DFT results

ZrTa3Ge4 in Pmm2 | DFT-PBE | density 10.86 g/cm³ | mean distance to the nearest neighbour 2.750 Å | lattice constant a 3.167 Å | lattice constant b 8.494 Å | lattice constant c 5.256 Å | mean distance from the Ge site to its 10 nearest neighbours 2.895 Å
LiCuHf₄S₈ in F4̄3m | DFT-PBE | density 6.045 g/cm³ | mean distance to the nearest neighbour 2.404 Å | lattice constant a 10.46 Å | mean distance from the Hf site to its 6 nearest neighbours 2.573 Å
AlBNAs in Cm | r²SCAN+rVV10 | density 3.846 g/cm³ | mean distance to the nearest neighbour 1.776 Å | lattice constant a 15.99 Å | lattice constant b 2.989 Å | lattice constant c 4.587 Å | β of the conventional cell 93.39 °
CsCl-type RuTa | DFT-PBEsol | density 15.15 g/cm³ | mean distance to the nearest neighbour 2.718 Å | lattice constant a 3.138 Å | mean distance from the Ta site to its 8 nearest neighbours 2.718 Å; vs measured: a = 3.187 Å (diffraction); RuTa (L1_0, P4/mmm): density 14.83 g/cm³
Zr₃Ag₃In₂ in Pmm2 | DFT-PBEsol | density 8.622 g/cm³ | mean distance to the nearest neighbour 2.952 Å | lattice constant a 5.012 Å | lattice constant b 6.264 Å | lattice constant c 5.073 Å | mean distance from the In site to its 12 nearest neighbours 3.047 Å
AlBAsSb in R3m | r²SCAN+rVV10 | density 5.089 g/cm³ | mean distance to the nearest neighbour 2.237 Å | lattice constant a 3.278 Å | lattice constant c 24.66 Å | mean distance from the Al site to its first shell of neighbours 2.582 Å
Cs₂Zn₃N₂Te in P6/mmm | DFT-PBE | density 4.091 g/cm³ | mean distance to the nearest neighbour 2.500 Å | lattice constant a 6.398 Å | lattice constant c 7.072 Å | mean distance from the Te site to its 6 nearest neighbours 3.694 Å
rocksalt aluminum arsenide | DFT-PBE | density 4.515 g/cm³ | mean distance to the nearest neighbour 2.656 Å | lattice constant a 5.312 Å | mean distance from the Al site to its 6 nearest neighbours 2.656 Å; vs measured: AlAs (phase not stated): density 3760 kg/m³, or 3.76 g/cm³ (4 K)
rocksalt zinc oxide | DFT-r2SCAN | density 6.902 g/cm³ | lattice constant a 4.278 Å; vs measured: density 6.91 g/cm³ (rock salt), a = 4.28 Å (rock-salt (NaCl), metastable, retained after pressure release, energy-dispersive X-ray diffraction)
In4AsN3 in P-43m, +1.5% uniaxial strain along [001] | DFT-PBE | density 6.311 g/cm³ | mean distance to the nearest neighbour 2.281 Å | shortest distance from As to its first shell of neighbours 2.521 Å | longest distance from As to its first shell of neighbours 2.521 Å | mean transverse strain -0.583 %
HfGeSiO₆ in P2 | DFT-PBE | density 3.708 g/cm³ | mean distance to the nearest neighbour 1.715 Å | lattice constant a 5.387 Å | lattice constant b 6.173 Å | lattice constant c 5.686 Å | β of the conventional cell 117.3 °
Mn₂TlP₃ in P6̄m2, at 9 GPa | DFT-PBEsol | density 7.891 g/cm³ | mean distance to the nearest neighbour 2.382 Å | mean distance from the Tl site to its 8 nearest neighbours 3.036 Å
TaMn2B6 in P6/mmm | DFT-PBEsol | density 8.298 g/cm³ | mean distance to the nearest neighbour 1.925 Å | lattice constant a 3.016 Å | lattice constant c 9.038 Å | mean distance from the Mn site to its 12 nearest neighbours 2.250 Å
NbCrP in Pnma | DFT-PBE | density 7.147 g/cm³ | mean distance to the nearest neighbour 2.418 Å | lattice constant a 6.266 Å | lattice constant b 3.535 Å | lattice constant c 7.380 Å | mean distance from the Cr site to its 12 nearest neighbours 2.675 Å; vs measured: a = 6.228, b = 3.526, c = 7.378 Å (orthorhombic TiNiSi-type, single crystal, 300 K, Pnma setting, single-crystal x-ray diffraction, on the paper's own axes)
ordered Nb₀.₈Ta₀.₂N in R3̄m | DFT (LDA) | density 9.989 g/cm³ | mean distance to the nearest neighbour 2.172 Å | lattice constant a 3.083 Å | lattice constant c 37.72 Å | mean distance from the Ta site to its 6 nearest neighbours 2.160 Å
InB2N3 in P63/mmc | rev-vdW-DF2 | density 3.780 g/cm³ | mean distance to the nearest neighbour 1.764 Å | lattice constant a 3.055 Å | lattice constant c 19.40 Å | mean distance from the In site to its 3 nearest neighbours 1.764 Å
AsNbO₄ in Pnna | DFT-PBEsol | density 4.832 g/cm³ | mean distance to the nearest neighbour 1.839 Å | lattice constant a 5.443 Å | lattice constant b 11.70 Å | lattice constant c 5.005 Å | mean distance from the As site to its 4 nearest neighbours 1.978 Å
AgScO₂ in R3m | DFT-PBE | density 5.659 g/cm³ | mean distance to the nearest neighbour 2.133 Å | lattice constant a 3.191 Å | lattice constant c 18.46 Å | mean distance from the Sc site to its 6 nearest neighbours 2.132 Å
MnCrP8 in C2 | DFT-PBEsol | density 4.027 g/cm³ | mean distance to the nearest neighbour 2.216 Å | lattice constant a 5.121 Å | lattice constant b 10.58 Å | lattice constant c 5.790 Å | β of the conventional cell 111.2 °
MgAg₄Sn in F4̄3m | DFT-PBE | density 7.888 g/cm³ | mean distance to the nearest neighbour 2.930 Å | lattice constant a 7.850 Å | mean distance from the Ag site to its 6 nearest neighbours 2.775 Å
bcc gold | DFT-PBEsol | density 19.20 g/cm³ | mean distance to the nearest neighbour 2.807 Å | lattice constant a 3.242 Å | shortest distance from Au to another atom 2.807 Å; vs measured: Au (native gold, Fm-3m): density 19.3 g/cm³
ordered HgS₀.₆Se₀.₄ in R3m | DFT-r2SCAN | density 7.576 g/cm³ | mean distance to the nearest neighbour 2.601 Å | lattice constant a 4.269 Å | lattice constant c 52.38 Å | mean distance from the Hg site to its 4 nearest neighbours 2.617 Å
HfVS₄ in Pc | DFT-PBE | density 5.242 g/cm³ | mean distance to the nearest neighbour 2.413 Å | lattice constant a 6.013 Å | lattice constant b 6.086 Å | lattice constant c 6.290 Å | β of the conventional cell 100.1 °
SnZnSeTe in R3m | rev-vdW-DF2 | density 5.850 g/cm³ | mean distance to the nearest neighbour 2.724 Å | lattice constant a 4.121 Å | lattice constant c 22.62 Å | mean distance from the Zn site to its 6 nearest neighbours 2.976 Å